With r2SCAN, we obtain for the sodium aluminum phosphide Na$_3$AlP$_2$ (C2/c) (-4.5% biaxial strain in the (001) plane) a calculated E$_g$ (direct) of 2.383 eV.
Calculations on a freestanding sheet of BiSbTe$_3$ with PBEsol+D3(BJ) yield a calculated E$_g$ (direct) of 1.007 eV.
With PBE0, we obtain for cubic HfO$_3$Pb (Pm$\bar{3}$m) a calculated E$_g$ (direct) of 4.172 eV. Experimentally, HfO3Pb (perovskite, Pbam) has a band gap of 3.4 eV (optical measurement).
With optB88-vdW, we obtain for Al$_2$BN$_4$Sc (Pm) (on the lattice of GaAl2BN4) a calculated E$_g$ (direct) of 3.463 eV.